First-principles data

## Ti3NbRu3Co (P4mm)
MACE-MPA-0 (machine-learned potential) results
volume per atom: 15 A^3/atom

## LiNbTe2 (P6_3/mmc)
DFT-r2SCAN results
volume per atom: 23 A^3/atom

## C6H4S4 (P2_1/c), at p = 3 GPa
PET-MAD-S 1.6+D3(BJ) (machine-learned potential) results
volume per atom: 11 A^3/atom
experimental value: C6H4S4 (P21/c) at ambient pressure: volume 13.96 Å³/atom (150 K, diffraction)

## CaSc2Te4 (I422)
DFT-r2SCAN results
volume per atom: 35 A^3/atom

## Ag2HgBr2I2 (P1)
DFT-r2SCAN results
volume per atom: 35 A^3/atom

## CrRh4NiAl2 (P4/mmm)
DFT-PBEsol results
volume per atom: 13 A^3/atom

## HfTiAg10 (I4/mmm), +1% uniaxial strain along [001]
DFT-HSE06 results
volume per atom: 18 A^3/atom

## GePbC (I4_1md)
DFT (LDA) results
volume per atom: 20 A^3/atom